When the In_Pd defect in platinum palladium silicide (Pt3PdSi2) (C222) (1 in 4) is calculated with PBE, the cell length a is 5.642 Å, the b is 6.092 Å, the cell parameter along the c axis is 5.632 Å, the ⟨d⟩ from the doped site to its 10 NNs is 2.788 Å and the change in average atomic volume is 2.401 %.

We ran PBE on PtCoCu6 (P4/mmm) and found that its cell length a is 3.689 Å, its cell parameter along the c axis is 7.272 Å, its ρ is 10.66 g/cm^3, its average nearest-neighbor distance ⟨d_NN⟩ is 2.557 Å and its average bond length from Cu to its 12 closest atoms is 2.596 Å.

We ran PBEsol on Ga2CO (P3m1) and found that its cell length a is 3.300 Å and its cell parameter along the c axis is 5.229 Å.

We ran PBEsol on InAlPBi (Pmm2) and found that its cell length a is 4.233 Å, its b is 4.334 Å, its cell parameter along the c axis is 6.142 Å, its ρ is 5.626 g/cm^3, its average nearest-neighbor distance ⟨d_NN⟩ is 2.546 Å and its average bond length from P to its 4 closest atoms is 2.521 Å.

We ran PBEsol on the Cd_In defect (site 2 of 4) in In4Ga2P3Sb3 (Pmm2) (12.5% Cd) and found that its cell length a is 4.189 Å, its b is 4.260 Å, its cell parameter along the c axis is 18.58 Å, its ⟨d⟩ from the doped site to its 4 NNs is 2.743 Å and its change in average atomic volume is -0.707 %.

We ran PBE on the Si_B defect in CsBe2BO3F2 (R32) (1 in 4) and found that its cell length a is 4.536 Å, its cell parameter along the c axis is 21.83 Å, its ⟨d⟩ from the doped site to its 3 NNs is 1.639 Å and its change in average atomic volume is 2.160 %.

When the Se_As defect in Ga4P2AsSb (R3m) (1 in 4) is calculated with PBEsol, the cell length a is 4.033 Å, the cell parameter along the c axis is 39.24 Å, the ⟨d⟩ from the doped site to its 4 NNs is 2.555 Å and the change in average atomic volume is 1.203 %.

When the Si_P defect (site 2 of 4) in Al6P4AsSb (Cm) (1 in 12) is calculated with PBEsol, the cell length a is 14.86 Å, the b is 3.927 Å, the cell parameter along the c axis is 9.522 Å, the ⟨d⟩ from the doped site to its 4 NNs is 2.409 Å and the change in average atomic volume is 0.450 %.

In the lab, GaAs (F-43m) shows a = 5.653 Å (cubic) and a density of 5.317 g/cm³ (zinc-blende, X-ray density from lattice constant). We ran PBE on gallium arsenide (GaAs) and found that its cell length a is 5.748 Å, its ρ is 5.060 g/cm^3, its average nearest-neighbor distance ⟨d_NN⟩ is 2.489 Å and its average bond length from As to its 4 closest atoms is 2.489 Å.

When Sc substituting for Y in a sheet of YCI (1 in 8) is calculated with PBE, the cell length a is 3.885 Å, the b is 7.308 Å, the thickness excluding van der Waals radii is 6.963 Å, the ⟨d⟩ from the doped site to its 5 NNs is 2.514 Å and the areal strain based on area per atom is -0.811 %.

We ran PBEsol on the Ti_Hf defect in cubic Laves phase HfZn2 (1 in 8) and found that its cell length a is 7.210 Å, its ⟨d⟩ from the doped site to its 16 NNs is 3.003 Å and its change in average atomic volume is -0.994 %.

When HfSiC2 (R3m) is calculated with PBE, the cell length a is 3.316 Å and the cell parameter along the c axis is 16.82 Å.

When TaVO5 (P21/m) is calculated with PBEsol, the cell length a is 3.897 Å, the b is 3.718 Å, the cell parameter along the c axis is 12.39 Å, the ρ is 5.768 g/cm^3, the average nearest-neighbor distance ⟨d_NN⟩ is 1.804 Å and the lattice angle β of the conventional cell is 90.06 deg.

We ran r2SCAN on the Sb_S defect in cinnabar (HgS) (1 in 12) and found that its cell length a is 4.342 Å, its cell parameter along the c axis is 9.686 Å, its ⟨d⟩ from the doped site to its 2 NNs is 2.659 Å and its change in average atomic volume is 2.899 %.

We ran PBEsol on TbLaCo4 intermetallic (F-43m) and found that its cell length a is 7.050 Å.

We ran r2SCAN on the Zn_Al defect in aluminum niobium oxide (AlNbO4) (Pbcn) (1 in 8) and found that its cell length a is 4.487 Å, its b is 11.37 Å, its cell parameter along the c axis is 4.777 Å, its ⟨d⟩ from the doped site to its 6 NNs is 2.025 Å and its change in average atomic volume is 1.181 %.

When Sb substituting for Si (next to 1 Si and 3 Sn) in SnGe5Si2 (R3m) (25% Sb) is calculated with PBE, the cell length a is 4.126 Å, the cell parameter along the c axis is 41.49 Å, the ⟨d⟩ from the doped site to its 4 NNs is 2.795 Å and the change in average atomic volume is 4.510 %.

Experiment gives RbO3Cl (R3m) a = 6.089, c = 8.174 Å (298 K, X-ray powder diffraction). When RbO3Cl (R3m) is calculated with PBE, the cell length a is 6.065 Å.

We ran PBE+D3(BJ) on the In_Sn defect in tungsten tin selenide (WSnSe4) (P-6m2) (1 in 4) and found that its cell length a is 3.496 Å, its cell parameter along the c axis is 12.61 Å, its ⟨d⟩ from the doped site to its 6 NNs is 2.702 Å and its change in average atomic volume is -0.431 %.

We ran PBE on SnGe (F-43m) and found that its cell length a is 6.205 Å, its ρ is 5.319 g/cm^3, its average nearest-neighbor distance ⟨d_NN⟩ is 2.687 Å and its average bond length from Ge to its 4 closest atoms is 2.687 Å.

We ran r2SCAN on the Ti_Nb defect in niobium platinum silicide (NbPt2Si3) (Pmc21) (1 in 4) and found that its cell length a is 3.557 Å, its b is 9.360 Å, its cell parameter along the c axis is 5.500 Å, its ⟨d⟩ from the doped site to its 10 NNs is 2.713 Å and its change in average atomic volume is -0.344 %.

When the Au_Co defect (site 4 of 4) in TiTaCo8Cu2 intermetallic (R3m) (12.5% Au) is calculated with PBEsol, the cell length a is 4.615 Å, the cell parameter along the c axis is 23.77 Å, the ⟨d⟩ from the doped site to its 6 NNs is 2.491 Å and the change in average atomic volume is 6.146 %.

We ran rev-vdW-DF2 on FeNbO2Se2 (P2/m) and found that its cell length a is 5.410 Å, its b is 3.160 Å, its cell parameter along the c axis is 5.701 Å, its ρ is 5.785 g/cm^3, its average nearest-neighbor distance ⟨d_NN⟩ is 2.159 Å and its lattice angle β of the conventional cell is 94.13 deg.

Measurements on CaNi2As2 (I4/mmm) find a = 4.055, c = 9.921 Å (collapsed-tetragonal ThCr2Si2-type, single crystal, 300 K, single-crystal XRD). When calcium nickel arsenide (CaNi2As2) (I4/mmm) is calculated with PBE, the cell length a is 4.103 Å, the cell parameter along the c axis is 10.02 Å, the ρ is 6.049 g/cm^3, the average nearest-neighbor distance ⟨d_NN⟩ is 2.533 Å and the shortest interatomic distance is 2.370 Å.

When the Sb_W defect in NbWS2Se2 (P-6m2) (25% Sb) is calculated with PBE+D3(BJ), the cell length a is 3.369 Å, the cell parameter along the c axis is 12.11 Å, the ⟨d⟩ from the doped site to its 6 NNs is 2.697 Å and the change in average atomic volume is 3.490 %.

When silver indium selenide (AgInSe2) (P4/nmm) is calculated with PBEsol, the cell length a is 3.922 Å and the cell parameter along the c axis is 11.38 Å.

We ran PBE on NaInOS (Pmm2) and found that its cell length a is 3.600 Å, its b is 3.954 Å and its cell parameter along the c axis is 5.989 Å.

When the In_Si defect (12-fold site) in titanium silicide (TiSi2) (C2/c) (1 in 20) is calculated with PBEsol, the cell length a is 3.537 Å, the b is 13.44 Å, the cell parameter along the c axis is 3.590 Å, the ⟨d⟩ from the doped site to its 12 NNs is 2.815 Å and the change in average atomic volume is 2.357 %.

We ran PBEsol on KNbS3 (R3m) and found that its cell length a is 6.824 Å, its cell parameter along the c axis is 8.505 Å, its ρ is 3.314 g/cm^3, its average nearest-neighbor distance ⟨d_NN⟩ is 2.497 Å and its average bond length from Nb to its 3 closest atoms is 2.275 Å.

We ran r2SCAN on the B_C defect in cubic diamond (C) (1 in 32) and found that its cell length a is 3.569 Å, its ⟨d⟩ from the doped site to its 4 NNs is 1.588 Å and its change in average atomic volume is 0.999 %.

Experimentally, KAg3Se2 (C2/m) has a = 16.61, b = 4.384, c = 8.759 Å (crystal structure determination, on the paper's own axes). We ran PBE on potassium silver selenide (KAg3Se2) (C2/m) and found that its cell length a is 16.70 Å, its b is 4.423 Å, its cell parameter along the c axis is 8.948 Å, its ρ is 5.788 g/cm^3, its average nearest-neighbor distance ⟨d_NN⟩ is 2.770 Å and its lattice angle β of the conventional cell is 115.3 deg.

When cobalt palladium germanide (Co3PdGe4) (C2/m) is calculated with PBE, the cell length a is 11.83 Å, the b is 3.845 Å, the cell parameter along the c axis is 5.102 Å, the ρ is 8.395 g/cm^3, the average nearest-neighbor distance ⟨d_NN⟩ is 2.435 Å and the lattice angle β of the conventional cell is 101.9 deg.